Simulation summary

Crystal & Symmetry & Case & Theory & Remark & Calculated band gap [eV] & lab value \\
\hline
ZnTe & - & at 0.5 gigapascals & PBE0@PBE & - & 2.97 & ZnTe (cubic, F-43m) at ambient pressure: band gap 2.25 eV (300 K) \\
PtRb₂C₂ & P3̄m1 & - & GW (G0W0@LDA) & - & 1.57 & - \\
rock-salt SrO & Fm-3m & +0.5% biaxial strain in the (111) plane & GW (G0W0@PBE) & - & 4.89 & unstrained SrO (Fm-3m): band gap 5.7 eV \\
Mg₂CaSb₂ & P3̄m1 & at 2 gigapascals & LDA & - & 0.62 & - \\
Hf₂N₂S & P3̄m1 & at 12 gigapascals & PBEsol & - & 0.80 & - \\
TiP-type ZrAs & P6₃/mmc & at 4 gigapascals & r²SCAN & - & 0.00 & ZrAs (P63/mmc) at ambient pressure: band gap 0 eV (metallic, no gap) \\
B1 LiCl & - & (110) in-plane biaxial strain of -3% & LDA & - & 6.12 & unstrained LiCl (NaCl structure, Fm-3m): band gap 9.4 eV \\
vacancy-ordered double perovskite SnRb₂Cl₆ & Fm3̄m & - & LDA+U & - & 2.30 & optical gap 4.42 eV (powder, diffuse reflectance) \\
SnAgSc & F4̄3m & - & WC & - & 0.00 & - \\
A15 AuTa₃ & - & - & MS2 & - & 0.00 & band gap 0 eV (A15, a metal, no gap) \\
antifluorite Be₂C & - & (001) in-plane biaxial strain of +1.6% & WC & - & 0.86 & - \\
cubic ReO₃ & - & (001) in-plane biaxial strain of -1.2% & PBE & - & 0.00 & unstrained ReO3 (Pm-3m): band gap 0 eV (metallic, no gap) \\
Nb & - & at 15 gigapascals & PBE & - & 0.00 & Nb (Im-3m) at ambient pressure: band gap 0 eV (a metal, no gap) \\
B₂AsSb & P4̄m2 & (001) in-plane biaxial strain of -0.75% & PBE0 & - & 2.03 & - \\
Y4SeS3 & Pm-3m & - & PBEsol & - & 0.00 & - \\
MgB₂C₂ & P3̄m1 & - & LDA (VWN) & - & 2.04 & - \\
zinc blende ZnO & - & (001) in-plane biaxial strain of -1.2% & GW (G0W0@LDA) & - & 2.15 & unstrained ZnO (zinc blende, F-43m): band gap 3.27 eV \\
ZnSe & - & - & LDA & - & 1.24 & band gap 2.58 eV (sphalerite, at Γ) \\
La4SbP3 & Pm-3m & - & HSE06 & - & 0.19 & - \\
rock salt CaTe & - & at 8 gigapascals & GW (G0W0@PBE) & - & 2.08 & CaTe (Fm-3m) at ambient pressure: optical gap 4.1 eV \\
BeTe & F-43m & +1.2% biaxial strain in the (110) plane & GW (G0W0@PBE) & - & 2.68 & unstrained BeTe (zinc blende, F-43m): band gap 2.8 eV (300 K, indirect, optical reflection) \\
antifluorite Li₂Te & - & at 1.5 gigapascals & GW (G0W0@PBE) & - & 3.54 & - \\
B2 ZnAu & Pm-3m & - & PBEsol & - & 0.00 & band gap 0 eV (CsCl type, a metal, no gap) \\
MgCaO₂ & P4/mmm & - & PBEsol & - & 3.23 & - \\
AlIn₂N₃ & P3̄m1 & - & HSE06@PBE & - & 2.15 & - \\
cubic diamond (C) & - & at 4 gigapascals & PBE0@PBE & - & 5.95 & C (diamond, Fd-3m) at ambient pressure: band gap 5.4 eV (0 K) \\
BN & F4̄3m & +2.4% uniaxial strain parallel to [001] & HSE06@PBE & - & 5.60 & unstrained BN (cubic, F-43m): band gap 6.0 eV \\
spinel Mg₂SiO₄ & - & at 5 gigapascals & BLYP & - & 5.58 & Mg2SiO4 (forsterite, Pnma) at ambient pressure: band gap 8.7 eV (300 K, normal-incidence specular reflectance) \\
TiSiC₂ & P4̄m2 & (110) in-plane biaxial strain of -3%, no out-of-plane cell relaxation & LDA & doubtful: the gap is so narrow that the bands may be crossed or inverted & 0.10 & - \\
AlBPSb & P3m1 & - & PBE0 & - & 1.98 & - \\
rutile SnO₂ & P4₂/mnm & (001) in-plane biaxial strain of +1.5%, no out-of-plane cell relaxation & HSE06 & - & 2.33 & SnO2 (P42/mnm): band gap 3.5 eV (n-type electrode) \\
fluorite-type SrCl₂ & Fm3̄m & at 4.5 gigapascals & HSE06@PBE & - & 6.76 & SrCl2 (Fm-3m) at ambient pressure: band gap 7.5 eV (Cl K and L2) \\